Simulation summary

Compound; Symmetry; Case; Functional; Remark; Result; observed
monoclinic BaVRuH6; Cc; -; r²SCANh; -; "computed least direct gap 1.94 eV; density 4.69 g/cm³; energy above competing phases 34 meV/atom"; -
AgSc2O2(PO4); P2/m; -; r²SCAN+rVV10; -; net moment 0.0 μB/atom; -
monoclinic FeZrO4; C2/c; -; r²SCAN+U; -; volume 10 Å³/atom; -
monoclinic GaMoO2; P21/m; -; r2SCAN meta-GGA; -; energy of formation -1.6 eV/atom; -
tetragonal RbNiO2; I-42d; -; r²SCAN+U; -; computed least direct gap 1.87 eV; -
cubic NiMo2O7; Pa-3; -; r²SCAN+U+rVV10; -; computed least direct gap 3.45 eV; -
orthorhombic YIn3N4; Pnma; -; r2SCAN meta-GGA; -; computed least direct gap 0.95 eV; -
triclinic Cs10MoAs14O3SI2; P1; -; HSE06 hybrid DFT; -; computed band gap 1.3 eV; -
CoO2H; Pbcn; -; r²SCAN+rVV10; -; net moment 0.0 μB/atom; -
PtHfIrO6; Pca21; -; r2SCAN meta-GGA; -; net moment 0.0 μB/atom; -
trigonal RbAgSnBi2; P3m1; -; r2SCAN meta-GGA; -; volume 38 Å³/atom; -
B1 thorium monocarbide; -; -; r2SCAN meta-GGA; -; "mean linear thermal expansion at 300 K in the full quasi-harmonic approximation by r2SCAN 10.2 10⁻⁶/K; share of the positive part of the expansion at 300 K that modes with a negative Grüneisen parameter cancel, by r2SCAN 0.00 %"; linear thermal expansion coefficient 6.48 10⁻⁶/K (rock salt)
orthorhombic Fe2Ga3Al5; Pbcm; -; r2SCAN meta-GGA; -; volume 15 Å³/atom; -
GeSi2N4; I-42d; -; r2SCAN meta-GGA; -; energy of formation -0.8 eV/atom; -
Sc2O3; Pc; no spin; r2SCAN meta-GGA; -; "density 3.80 g/cm³; cohesive energy 7.11 eV/atom"; Sc2O3 (Ia-3): density 3.86 g/cm³ (calculated theoretical (pore-free) density), cohesive energy 7.03 eV per atom (with the zero-point motion left in, extrapolated to 0 K, from enthalpies of formation and atomisation)
triclinic Cd2Sc2O5; P-1; -; r2SCAN meta-GGA; -; computed band gap 2.6 eV; -
orthorhombic CaCuO2; Cmmm; -; r²SCAN+U; -; "density 4.79 g/cm³; energy above competing phases 54 meV/atom"; -
Sr2IrO5; Pnma; -; r2SCAN meta-GGA; -; "gain of a spin spiral over the lowest collinear order 2.3 meV per magnetic atom; period of the spin spiral 20 Å; angle from collinear of the spiral's nearest spins that turn 49 °; twist of the spin spiral 177 ° per nm"; -
monoclinic CaSn(CO3)2; Pc; -; r2SCAN meta-GGA; -; energy of formation -1.9 eV/atom; -
Sn5W8O22; P63/m; no spin; r²SCAN+rVV10; -; energy of formation -2.0 eV/atom; -
rhombohedral CrWF6; R32; -; r²SCAN+U; -; bulk modulus 35 GPa; -
triclinic YScO2(O2); P-1; -; r2SCAN meta-GGA; -; "density 4.68 g/cm³; energy above competing phases 64 meV/atom"; -
orthorhombic Na7Ni3Al10O24; Amm2; -; r2SCAN meta-GGA; -; volume 10 Å³/atom; -
tetragonal Pb3SnTe4(110) surface; P4/mmm; -; r²SCAN+rVV10; -; ionization energy 4.5 eV; -
trigonal Co3NiSn2; P-3; -; r2SCAN meta-GGA; -; "density 8.58 g/cm³; energy above competing phases 154 meV/atom; cohesive energy 4.14 eV/atom; states at Fermi level 0.65 per eV per atom"; -
orthorhombic ScMnNi; Imma; -; r2SCAN meta-GGA; -; lead of the best altermagnetic order over the best other -70.4 meV per magnetic atom; -
monoclinic BaIn2BiSb; P2/m; -; r²SCAN+rVV10; -; "density 6.43 g/cm³; energy above competing phases -5 meV/atom; cohesive energy 3.18 eV/atom"; -
monoclinic Li2RhO3 (lithium rhodate(IV)); C2/m; -; constrained RPA (on r²SCAN's bands without spin); -; "Hund's coupling J in the frontier d bands by constrained RPA 0.23 eV; ratio of the cost of moving an electron between two ions to its orbitals' spread by hopping 1.28; ratio U/W of the frontier d bands by constrained RPA 1.68; repulsion U in the frontier d bands by constrained RPA 2.7 eV"; -
monoclinic HfV2O5; C2/c; -; r²SCAN+U; the magnetic order is undecided; net moment 0.5 μB/atom; -
CaNb3O8; Cm; -; r2SCAN meta-GGA; -; "density 4.30 g/cm³; energy above competing phases 96 meV/atom; cohesive energy 6.60 eV/atom; states at Fermi level 0.09 per eV per atom"; -
tetragonal MnRhO4; I41md; -; r2SCAN meta-GGA; -; energy of formation -1.5 eV/atom; -
tetragonal Sr3WTe5; I-4; -; r2SCAN meta-GGA; -; "density 5.25 g/cm³; energy above competing phases 257 meV/atom; cohesive energy 3.89 eV/atom"; -